Calculated properties

Sc2TaNbN4 (P3m1), P3m1 order with 30% unlike pairs by PET-OMAD-S (machine-learned potential) -> volume 10.6 Å³/atom
Ti2TaCo6Pt3 (Pmm2) by PET-OMat-S (machine-learned potential) (remark: without LO-TO splitting) -> highest phonon wavenumber at q = 0 (without LO–TO splitting) 281 cm-1
BaPd2Sb2 (P4/mmm) by r²SCAN -> density of electronic states g(E) within roughly 0.2 eV on either side of the Fermi level 0.366 states/eV per atom
CrSeO4 (C2/c) by GGA-PBEsol -> mean distance d_avg of the 4 nearest atoms from the Cr site 1.974 Å
GeSi5C6 (Cm) by GGA-PBE -> CBM effective mass 0.30 m0
SnMgO2 (Imma), +2% biaxial strain in the (001) plane by r²SCAN -> computed Eg (direct) 2.175 eV
WMoC2 (Pmm2) by GGA-PBEsol -> enthalpy of formation -0.23 eV per atom
Zn3In2S6 (P3m1) by PBEsol+D4 -> volume 20.7 Å³/atom; vs lab value: volume 22.29 Å³/atom (diffraction)
CaZrO3 (P4mm), on the lattice of PbZrO3 by GGA-PBEsol -> wavenumber of the lowest-lying optical phonon at the Brillouin zone centre (negative if imaginary) 47.63 cm-1
Zn2SiGeN4 (Pc) by B3LYP -> computed Eg (direct) 4.679 eV
SiGe2C (P3m1) by rev-vdW-DF2 -> volume 16.5 Å³/atom
W6Ag (Fmmm), biaxial ε∥ = -1.6%, (100) plane by GGA-PBEsol (remark: doubtful) -> strain energy 10.33 meV atom⁻¹